DFT results

Within CHGNet 0.3.0 (machine-learned potential), Al2In2PAs3 (C2/m) (+2.4% biaxial strain in the (001) plane) is found to have a strain-induced change in total energy of 15.98 meV atom⁻¹ and an average in-plane normal stress (+ tensile, − compressive) of 1.913 GPa.
Within r2SCAN meta-GGA, Heusler Co2MnGa (Fm-3m) (+3% uniaxial strain along [111]) is found to have a lattice constant a of 5.715 Å, a mass per unit volume of 8.636 g/cc, a mean NN distance of 2.455 Å, a shortest Ga nearest-neighbour distance of 2.455 Å, a maximum first-shell bond length around gallium of 2.533 Å and a strain averaged over the two transverse directions of -0.497 %. Experiment gives unstrained Co2MnGa (L21, Fm-3m) a = 5.77 Å (298 K).
CaAu2Si (R-3m, No. 166) (at the lattice parameters of CaCu2Si) was studied in HSE12s, where its density of states N(E) averaged over approximately EF ± 0.2 eV equals 0.348 states/eV per atom and its avg. Fermi velocity vF equals 8.952 10⁵ m/s.
Ag2ZnGeTe4 (I-42m, No. 121) was studied in MACE-MPA-0 (machine-learned potential), where its bulk elastic modulus equals 36 GPa.
Within DFT (PBEsol), Li5PS (P4/mmm, No. 123) is found to have a lowest Γ-point phonon frequency excluding acoustic modes (imaginary reported as negative) of 166.7 cm-1, a direction-averaged optical dielectric constant of 5.823, a directionally averaged long-wavelength refractive index of 2.413 and a refractive index difference ne − no of -0.012.
Within DFT (PBEsol), ScPS (P4/nmm, No. 129) is found to have a formation energy from the elements of -1.5 eV atom⁻¹.
Within r2SCAN meta-GGA, RbTaN2 (R-3m, No. 166) is found to have an average electron effective mass of 0.47 m₀.
Sn2Cd2Se3Te (Pm) was studied in AM05, where its volume per atom equals 32 Å³ per atom.
Within DFT (PBEsol), Sc3Cu2Zn (P4/mmm, No. 123) is found to have a formation energy from the elements of -0.3 eV atom⁻¹.
RbInSe (Cmcm, No. 63) was studied in HSE06 hybrid DFT, where its calculated minimum direct energy gap equals 0.327 eV.
Within rSCAN, LuAuSi (P63mc) is found to have a density of states N(E) averaged over approximately EF ± 0.2 eV of 0.298 states/eV per atom.
Sr4SSe3 (P4/mmm, No. 123) was studied in PET-OMat-S (machine-learned potential), where its lowest Γ-point phonon frequency excluding acoustic modes (imaginary reported as negative) equals 50.69 cm-1.
TiWCoCu (Pmmm) (+1% uniaxial strain along [001]) was studied in DFT (PBEsol), where its lowest Γ-point phonon frequency excluding acoustic modes (imaginary reported as negative) equals 134.9 cm-1.
Ba2Nb2O7 (C2/m, No. 12) (uniaxial strain ε = +3% along [010]) was studied in r²SCAN+D3(BJ), where its volume per atom equals 20 Å³ per atom.
Within rev-vdW-DF2, Ba2As (Fm-3m) is found to have a formation energy from the elements of -0.9 eV atom⁻¹.
Pt2ZnB (Imma, No. 74) was studied in HSE12s, where its calculated electronic band gap equals 0.0 eV.
Within EAM (force field), elemental ruthenium (Ru) (uniaxial strain ε = +3% along [11-20]) is found to have a lowest Γ-point phonon frequency excluding acoustic modes (imaginary reported as negative) of 183.1 cm-1.
Within DFT-LDA, rubidium niobate (RbNbO3) (R3m, No. 160) is found to have a lowest Γ-point phonon frequency excluding acoustic modes (imaginary reported as negative) of 160.8 cm-1.
Within r2SCAN meta-GGA, Pd2AuCu (P4/mmm) is found to have a ρab (phonon-limited, 300 K) of 2.909 μΩ cm, a phonon contribution to the c-axis resistivity at 300 K of 3.404 μΩ cm, an electron-phonon coupling strength λ of 0.134 and an electron mean free path at 300 K of 37.87 nm.
Within HISS, Sc3GeO (Pm-3m, No. 221) is found to have a density of states N(E) averaged over approximately EF ± 0.2 eV of 0.802 states/eV per atom.
SrRh3Ga2 (P6/mmm) was studied in rev-vdW-DF2 (remark: without LO-TO splitting), where its ω_max(Γ) equals 277 cm-1.
Y2Cu2Sn (Cmmm) was studied in DFT (PBEsol), where its bulk elastic modulus equals 82 GPa.
HfSnGe2O8 (Cmm2) was studied in mBEEF, where its calculated minimum direct energy gap equals 2.514 eV.
Within DFT-LDA, gallium orthoniobate (GaNbO4) (I-4, No. 82) (uniaxial strain ε = -1% along [110]) is found to have a volume per atom of 25 Å³ per atom. When unstrained GaNbO4 (C2) is measured, the volume is 12.59 Å³/atom (diffraction).
Within DFT (PBEsol), Ag2AuIn (P4/mmm, No. 123) is found to have an intrinsic resistivity at 300 K of 6 μΩ cm.
CeSeH (P63/mmc, No. 194) was studied in MGGAC, where its magnetic moment per atom equals 0.3 μB per atom.
O1-nickel(IV) oxide (P-3m1, No. 164) was studied in rev-vdW-DF2, where its volume per atom equals 10 Å³ per atom.
YFe2GeSi (I4mm, No. 107) was studied in HSE06 hybrid DFT, where its calculated electronic band gap equals 0.0 eV.
Within r²SCAN+D3(BJ), As2OSe2 (P21, No. 4) is found to have an average electron effective mass of 0.21 m₀.
In4AlPSb4 (R3m, No. 160) was studied in DFT (PBEsol), where its volume per atom equals 32 Å³ per atom.
Within HSE06+D3, Te4AsP3Cl4 (P3m1, No. 156) (remark: doubtful: the cell and its end members may not have kept one structure) is found to have a mixing enthalpy with respect to P3m1 TeAsCl and P3m1 TePCl of -9.762 meV atom⁻¹.
Within DFT (PBEsol), Ra2Be4AsP3 (Amm2, No. 38) (remark: doubtful: the gap is so narrow that the bands may be inverted) is found to have a hole effective mass (harmonic mean over directions) of 0.171 m₀.